Simulation summary

Within HSE06+D3(BJ), a Cu-for-Ta substitution in 2Ha-TaSe$_{2}$ (1 of 8 replaced) is found to have a density of states within about 0.4 eV of the Fermi energy of 0.338 states/eV per atom.
Within DFT (PBEsol), Lu$_{2}$Cu$_{2}$SrPbSe$_{6}$ (space group Amm2) (remark: doubtful) is found to have a static dielectric constant of 31.
Within r2SCAN meta-GGA, Sb$_{2}$OS$_{2}$ (space group Cmc2$_{1}$) is found to have an atomic volume of 22 Å^3/atom. Experimentally, Sb2OS2 (P-1) has a volume of 22.01 Å³/atom (diffraction).
Within r2SCAN+D3(BJ)-ATM, Y$_{6}$PdBi$_{2}$ (space group P$\bar{6}$2m) is found to have a density of states within about 0.2 eV of the Fermi energy of 1.325 states/eV per atom.
ZrTiSe2Te2 (space group Pm) was studied in r2SCAN meta-GGA, where its density of states within about 0.4 eV of the Fermi energy equals 0.334 states/eV per atom.
Within DFT (PBEsol), a 2D sheet of TiSnPt$_{2}$Se$_{8}$ is found to have an ionization energy of 5.2 eV.
Within rVV10, a neutral Te-site vacancy (next to 3 Mo) in SnMoTe$_{4}$ (space group P$\bar{6}$m2) (24-atom simulation cell, with respect to the elemental phases) is found to have a defect formation energy of 2.9 eV.
CoS$_{2}$O$_{6}$F$_{2}$ (space group P$\bar{3}$) was studied in LDA+U (remark: doubtful), where its m$_{e}$* equals 5.45 m_0.
A sheet of Sn4PtS3Se7 (space group Cm) (2 layers) was studied in HSE06 hybrid DFT (remark: doubtful), where its electron affinity (EA) equals 5.1 eV.
Within DFT (PBEsol), Lu$_{2}$AuCu (space group Pmc2$_{1}$) is found to have a density of states within about 0.4 eV of the Fermi energy of 0.699 states/eV per atom, a shear modulus (VRH average) of 29.32 GPa, a VRH Young's modulus of 79.56 GPa, an isotropic Poisson ratio (VRH) of 0.357, an isotropic aggregate V$_{P}$ of 3.275 km/s and a polycrystalline shear wave velocity of 1.546 km/s.
Neutral interstitial vanadium in V$_{2}$Te$_{3}$ (space group R$\bar{3}$c) (30 atoms per supercell) was studied in HSE06 hybrid DFT, where its total spin magnetic moment of the cell equals 1.316 μB and its largest atomic spin magnetic moment equals 2.521 μB.
Within DFT (PBEsol), a 2D form of ordered ReS0.5Se0.5Te (remark: doubtful: the cell isn't fully relaxed) is found to have an ionization energy of 4.9 eV.
a (110)-oriented Zr$_{5}$Rh$_{4}$Cu surface (space group P4/mmm) (film thickness 9.3 Å) was studied in AM05 (remark: doubtful: it includes the strain energy of another functional's geometry), where its surface energy per unit area equals 1.8 J m⁻².
Within rev-vdW-DF2, a (010)-oriented ordered AlAs$_{0.4}$Sb$_{0.6}$ surface (space group Cm) (film thickness 4.2 Å) is found to have an electron affinity (EA) of 3.8 eV.
Neutral interstitial Sn in La$_{2}$Pd$_{6}$BSn (space group C2/m) (30 atoms per supercell) was studied in MVS, where its density of states within about 0.4 eV of the Fermi energy equals 0.454 states/eV per atom.
Within r2SCAN meta-GGA, a (001)-oriented Ti$_{5}$WRu$_{6}$ surface (space group Immm) (film thickness 12.9 Å) is found to have a surface energy per unit area of 2.5 J m⁻².
a (010)-oriented SmSeO$_{3}$Cl surface (space group Pnma) (film thickness 7.1 Å) was studied in DFT (PBEsol), where its magnetization M equals 0.8 μB per atom.
Within r2SCAN meta-GGA, La$_{2}$PTe (space group R3m) is found to have a density of states within about 0.2 eV of the Fermi energy of 0.626 states/eV per atom and a mean magnitude of the group velocity on the Fermi surface of 3.149 10⁵ m/s.
A Cd-for-Ru substitution in RuAl$_{2}$ (space group I4/mmm) (1 of 16 replaced) was studied in HSE06 hybrid DFT, where its substitution energy E$_{sub}$ equals 4.3 eV.
A neutral Zr-site vacancy (next to 4 S and 2 Se) in Hf$_{2}$Zr$_{2}$S$_{3}$Se$_{5}$ (space group P1) (24 atoms per supercell) was studied in r2SCAN+D3(BJ) (remark: doubtful: a reported test of magnetic order or of stability may not show what is said of it), where its average outward displacement of the defect's nearest neighbors equals 0.236 Å and its maximum atomic displacement in the host lattice equals 1.148 Å.
Within HSE06 hybrid DFT, the (110) surface of Zn2SnO4 (space group Cmmm) (14.4 Å film) is found to have an ionization energy of 7.3 eV. Experiment gives Zn2SnO4 (Fd-3m) an ionisation energy of 7.94 eV.
Within AM05, CoNi$_{3}$Ge$_{2}$Si$_{2}$ (space group Amm2) is found to have a density of states within about 0.4 eV of the Fermi energy of 0.276 states/eV per atom.
Within HSE06 hybrid DFT, a (100)-oriented Mo$_{2}$Ge$_{3}$ surface (space group C2/m) (film thickness 11.1 Å) is found to have a density of states within about 0.2 eV of the Fermi energy of 0.305 states/eV per atom.
Within HSE06 hybrid DFT, the (111) surface of Sc6Sn2N (space group Fm-3m) (20.5 Å film) (remark: doubtful: it includes the strain energy of another functional's geometry) is found to have a surface energy per unit area of 1.1 J m⁻².
A Na-for-Ca substitution (site 2 of 3) in Ca$_{5}$AuSi$_{2}$ (space group Fmmm) (1 of 20 replaced) was studied in MS-B86bl (remark: doubtful: it includes the strain energy of another functional's geometry), where its substitution energy E$_{sub}$ equals 0.9 eV.
A neutral Te-on-Bi antisite in In4BiTe3 (space group I4/mmm) (32-atom cell) was studied in MS-PBEl, where its density of states within about 0.4 eV of the Fermi energy equals 0.377 states/eV per atom.
LaScCu3Ni (space group P3m1) was studied in BEEF-vdW, where its formation energy from the elements equals -0.3 eV per atom.
Within DFT (PBEsol), a Si-for-O substitution in zircon-type GdVO$_{4}$ (x_Si = 12.5%) is found to have a total spin magnetic moment of the cell of 16 μB and a largest atomic spin magnetic moment of 6.863 μB.
An In-for-Cd substitution in CdHg$_{2}$Zn$_{2}$S$_{5}$ (space group R3m) (1 of 4 replaced) was studied in DFT (PBEsol), where its calculated E$_{LUMO}$ − E$_{HOMO}$ equals 0.000 eV.
Cd$_{5}$HgSSe$_{5}$ (space group R3) was studied in HISS, where its calculated width of the largest electronic gap close to E$_{F}$ equals 1.728 eV and its calculated E$_{LUMO}$ − E$_{HOMO}$ equals 1.728 eV.
Within DFT (PBEsol), Nb$_{4}$Co$_{3}$IrPb$_{4}$ (space group P$\bar{4}$3m) is found to have a polycrystalline shear wave velocity of 2.297 km/s and a Debye temperature derived from elastic moduli of 289.8 K.
Co$_{5}$Ga$_{4}$Ge (space group P4/mmm) was studied in MACE-MPA-0 (machine-learned potential), where its B$_{0}$ equals 179 GPa.